First-principles data

* tetragonal HgAl2SiSe4S2 (P-4, tetragonal): r2SCAN+rVV10 bulk modulus B0 37 GPa
* monoclinic Lu6Y6Ni2CuGa3Ge6 (P2_1/m, monoclinic): DFT (PBEsol) bulk modulus B0 84 GPa
* HfPt3Ag2 (P4mm): r2SCAN meta-GGA bulk modulus B0 178 GPa
* triclinic Bi3B4Br5 (P1, triclinic): r2SCAN+rVV10 bulk modulus B0 17 GPa
* monoclinic NaLaNi4In4 (P2/m, monoclinic): DFT (PBEsol) bulk modulus B0 69 GPa
* Cu5Mg9BeAl5Te20 (I-4): r2SCAN+rVV10 bulk modulus B0 48 GPa
* scheelite-type ScVO4: r2SCAN meta-GGA bulk modulus B0 174 GPa [experiment: ScVO4 (zircon, I41/amd): bulk modulus 178 GPa (300 K, high-pressure powder XRD)]
* tetragonal Ca2Ru2Al2B (I4/mmm, tetragonal): r2SCAN meta-GGA bulk modulus B0 74 GPa